Compound & Symmetry & Case & Theory & Volume [Å³/atom] & experiment \\
\hline
SnGeSe2 & Pmn21 & +1.6% biaxial strain in the (010) plane & DFT (LDA) & 24 & - \\
Na3YF6 & Fm-3m & - & DFT-PBEsol & 16 & - \\
Mg6SiSnGe & Imm2, no. 44 & - & DFT-PBE & 23 & - \\
Si7Ge & P-43m & - & PET-MAD-S 1.6 (machine-learned potential) & 20 & - \\
wurtzite HgTe & - & - & DFT-PBE & 37 & HgTe (F-43m): volume 34.01 Å³/atom (diffraction) \\
PbSnOF2 & Pmmn, no. 59 & - & DFT-PBEsol & 18 & - \\
ordered Hg0.5Zn0.5S & Cm, no. 8 & ε_biax = +1.6% in the (001) plane & Stillinger-Weber (force field) & 23 & - \\
CaMgAsI & Pmm2, no. 25 & - & DFT-PBE & 37 & - \\